Simulation summary

Q: What does LDA give for a (0001) film of Si3N4 (about 7 Å thick, with P for the outermost N)?
A: The electron affinity χ is 4.5 eV.

Q: What does LDA give for a free-standing 2D crystal of alpha-MoTe2 (1 monolayer)?
A: The electron affinity χ is 3.9 eV.
In the lab, MoTe2 (P63/mmc) shows an electron affinity of 4.14 eV (film, 5.6 nm, UPS valence edge combined with the Tauc gap).

Q: What does LDA give for a free-standing 2D crystal of rhombohedral Sb2SeTe2 [R3m, No. 160] (thickness of 3 layers) (remark: doubtful)?
A: The electron affinity χ is 5.4 eV.

Task: estimate the vdW-DF-C09 result for a (001) slab of MgSiO3 (≈7-Å-thick layer).
Answer: electron affinity χ 3.5 eV

Task: estimate the WC result for the (010) surface of Sr3As4 [Fdd2] (13.3 Å film).
Answer: electron affinity χ 2.7 eV

Q: What does PBE+D3(BJ) give for a sheet of 1T-HfSe2 [P-3m1] (2 layers)?
A: The electron affinity χ is 5.0 eV.

Task: estimate the PBE result for the rhombohedral AgInTe2 (11-20) surface [R3m, No. 160] (film thickness 9.3 Å).
Answer: electron affinity χ 4.5 eV

Q: What does PBE give for the (010) surface of In3GaN4 [Cm] (7.0 Å film)?
A: The electron affinity χ is 4.7 eV.

Task: estimate the PBE0@PBE result for the monoclinic AlTaO4 (110) surface [C2/m, No. 12] (film thickness 10.9 Å).
Answer: electron affinity χ 2.2 eV

Q: What does r2SCAN+rVV10 give for a sheet of GeSb2Te4 [R3m] (2 layers) (remark: doubtful)?
A: The electron affinity χ is 4.1 eV.

Task: estimate the BLYP result for the trigonal InGa2AsSb2 (11-20) surface [P3m1, No. 156] (film thickness 6.6 Å).
Answer: electron affinity χ 3.9 eV

Task: estimate the HSE06@PBE result for a sheet of SnSSe [P21/m] (1 layer).
Answer: electron affinity χ 5.0 eV